First-principles data

crystal  symmetry  case  functional  least direct gap by G0W0 from r2SCAN [eV]  excess of the least direct gap over the band gap by G0W0 from r2SCAN [eV]  measured
Sc2ZrO5  Cmcm  -  G0W0 from r2SCAN  7.12  0.15  -
LiB6C  Amm2  -  G0W0 from r2SCAN  2.75  0.40  -
rubidium peroxide  Immm  start: r²SCAN  G0W0 from r2SCAN  4.63  0.06  -
magnesium gallium iodide (MgGa2I4)  C2/m  start: r²SCAN  G0W0 from r2SCAN  3.45  0.17  -
spinel SnGe2N4  -  -  G0W0 from r2SCAN  2.88  0.13  -
lithium yttrium arsenide (Li3YAs2)  P-3m1  -  G0W0 from r2SCAN  2.04  1.07  -
cadmium metastannate  R3c  start: r²SCAN  G0W0 from r2SCAN  2.70  0.00  CdSnO3 (Pnma): band gap = 3.0 eV (powder)
K-Cd-Sn compound K2CdSn  Cmcm  start: r²SCAN  G0W0 from r2SCAN  0.71  0.30  -
ScAlO3  P63/mmc  -  G0W0 from r2SCAN  7.28  0.19  -
tetragonal silicon disulfide  I-42d  start: r²SCAN  G0W0 from r2SCAN  4.58  0.09  -
LuHgSI  Pmmn  start: r²SCAN  G0W0 from r2SCAN  2.97  0.03  -
NbCl4  C2/m  start: r²SCAN  G0W0 from r2SCAN  2.64  0.01  -
NaBaAlH6  F-43m  -  G0W0 from r2SCAN  5.20  0.13  -
potassium aluminum titanium oxide (KAlTiO4)  P6_3  -  G0W0 from r2SCAN  7.21  0.01  -
NbOBrCl  C2  start: r²SCAN  G0W0 from r2SCAN  2.27  0.09  -
NaNbOF4  Cc  -  G0W0 from r2SCAN  7.87  0.02  -
RbBrF  I4/mmm  -  G0W0 from r2SCAN  5.56  0.12  -
lanthanum tantalate  Cmc2_1  start: r²SCAN  G0W0 from r2SCAN  5.58  0.22  -
HgSnF6  R-3  start: r²SCAN  G0W0 from r2SCAN  6.20  0.00  -
CaYPS  P4/mmm  -  G0W0 from r2SCAN  0.69  0.00  -
tetragonal strontium magnesium tungstate  -  start: r²SCAN  G0W0 from r2SCAN  5.05  0.02  optical gap = 3.6 eV (at room temperature, from the onset of optical absorption)
rutile titanium dioxide  P4_2/mnm  -  G0W0 from r2SCAN  3.38  0.00  smallest direct gap = 3.2 eV (rutile)
tantalum niobium nitride (Ta2NbN5)  Cmcm  start: r²SCAN  G0W0 from r2SCAN  1.89  0.03  -
RbSbTe2  R-3m  start: r²SCAN  G0W0 from r2SCAN  1.72  0.41  -
GeB5O7F3  Cc  -  G0W0 from r2SCAN  8.83  0.14  -
CaTiO3  R3c  start: r²SCAN  G0W0 from r2SCAN  4.82  0.09  CaTiO3 (orthorhombic perovskite, Pnma): smallest direct gap = 3.5 eV (Gamma-Gamma, approximate)
NaBeAs  P63/mmc  -  G0W0 from r2SCAN  2.68  0.22  -
GeTe3I2  P-3m1  start: r²SCAN  G0W0 from r2SCAN  1.27  0.17  -
calcium beryllium zinc arsenide (CaBeZnAs2)  P3m1  -  G0W0 from r2SCAN  2.13  0.48  -
CsNa2BAs2  I4/mmm  start: r²SCAN  G0W0 from r2SCAN  3.33  0.20  -
hemimorphite (Zn4Si2O7(OH)2·H2O)  -  -  G0W0 from r2SCAN  6.81  0.26  -
NHF6  R3m  start: r²SCAN  G0W0 from r2SCAN  8.96  0.09  -